Simulation summary

Q: What does r2SCAN+rVV10 give for LaNiSi2 (#63)?
A: The density of states within about 0.2 eV of the Fermi level is 0.411 states/eV per atom.

Q: What does LDA give for the (101) facet of CoNiSi4 (#123) (t_film = 12.4 Å)?
A: The density of states within about 0.2 eV of the Fermi level is 0.279 states/eV per atom.

Task: estimate the PBE result for the (11-20) facet of NiAs-type SnCu (t_film = 8.2 Å).
Answer: density of states within about 0.2 eV of the Fermi level 0.440 states/eV per atom

Task: estimate the LDA result for δ-WN (P-6m2).
Answer: density of states within about 0.2 eV of the Fermi level 0.518 states/eV per atom and mean Fermi velocity 6.992 10⁵ m/s

Task: estimate the PBE result for InGaNAs (P3m1).
Answer: density of states within about 0.2 eV of the Fermi level 0.294 states/eV per atom

Q: What does LDA give for the (11-20) facet of TiCrC2 (#166) (t_film = 7.3 Å) (remark: doubtful)?
A: The density of states within about 0.2 eV of the Fermi level is 0.580 states/eV per atom.

Task: estimate the revPBE+D3(BJ) result for the (001) facet of Ag2CuAl2 (#71) (t_film = 20.4 Å) (remark: doubtful).
Answer: density of states within about 0.2 eV of the Fermi level 0.418 states/eV per atom

Q: What does optB86b-vdW give for the (100) surface of HfTiGe2Si2 (C2) (8.8 Å film)?
A: The density of states within about 0.2 eV of the Fermi level is 0.513 states/eV per atom.

Task: estimate the PBE result for MnCoB2 (Pmn21).
Answer: density of states within about 0.2 eV of the Fermi level 0.501 states/eV per atom, spin polarisation near the Fermi level -48.05 % and largest spin moment on one atom 1.678 μB

Q: What does PBEsol give for a (001) slab of manganese monophosphide (MnP) (approx. thickness 9 Å, Te instead of the outermost P)?
A: The density of states within about 0.2 eV of the Fermi level is 0.638 states/eV per atom, the spin polarisation near the Fermi level is -46.74 % and the largest spin moment on one atom is 2.385 μB.

Task: estimate the PBE result for the (0001) facet of WMo3 (#166) (t_film = 3.7 Å).
Answer: density of states within about 0.2 eV of the Fermi level 1.461 states/eV per atom

Q: What does r2SCAN give for WMoO5 (#38)?
A: The density of states within about 0.2 eV of the Fermi level is 0.288 states/eV per atom.

Q: What does PBE+D3(BJ) give for vanadium(IV) sulfide (VS2) (#164)?
A: The density of states within about 0.2 eV of the Fermi level is 0.687 states/eV per atom and the mean Fermi velocity is 3.398 10⁵ m/s.

Q: What does PBE+D4 give for a 2D form of indium sesquitelluride (In2Te3) (#166) (3-layer-thick film)?
A: The density of states within about 0.2 eV of the Fermi level is 0.329 states/eV per atom.

Q: What does PBEsol give for the (010) facet of TiNbSi2 (#71) (t_film = 4.5 Å)?
A: The density of states within about 0.2 eV of the Fermi level is 0.581 states/eV per atom.

Task: estimate the WC result for a (110) slab of elemental tin (Sn) (around 12 Å in thickness).
Answer: density of states within about 0.2 eV of the Fermi level 0.568 states/eV per atom

Task: estimate the PBE result for the (010) surface of W2TiVO8 (Cmmm) (6.9 Å film) (remark: doubtful).
Answer: density of states within about 0.2 eV of the Fermi level 0.824 states/eV per atom

Q: What does LDA give for a 2D form of hafnium(IV) telluride (HfTe2) (#164) (5-layer-thick film)?
A: The density of states within about 0.2 eV of the Fermi level is 0.305 states/eV per atom.

Q: What does PBEsol give for FeCoNi2B2 (#42)?
A: The density of states within about 0.2 eV of the Fermi level is 0.955 states/eV per atom, the spin polarisation near the Fermi level is -35.46 % and the largest spin moment on one atom is 1.764 μB.

Q: What does optB88-vdW give for Rh3Si2 (#164)?
A: The density of states within about 0.2 eV of the Fermi level is 0.247 states/eV per atom.

Q: What does r2SCAN give for the (010) facet of Nb4As3P (#8) (t_film = 6.8 Å)?
A: The density of states within about 0.2 eV of the Fermi level is 0.374 states/eV per atom.

Q: What does LDA give for L10 NiFe (P4/mmm)?
A: The density of states within about 0.2 eV of the Fermi level is 0.704 states/eV per atom, the mean Fermi velocity is 4.063 10⁵ m/s, the spin polarisation near the Fermi level is -31.83 % and the largest spin moment on one atom is 2.524 μB.
As measured, NiFe (alloy, Fm-3m) has an ordered moment of 2.6 μB (for Fe, neutron diffuse scattering).

Task: estimate the LDA result for the (111) facet of Pd3Li (#221) (t_film = 6.7 Å).
Answer: density of states within about 0.2 eV of the Fermi level 1.151 states/eV per atom

Q: What does PBE+D3(BJ) give for a sheet of Hf2ZrTaSe8 (C2/m) (2 layers)?
A: The density of states within about 0.2 eV of the Fermi level is 0.299 states/eV per atom.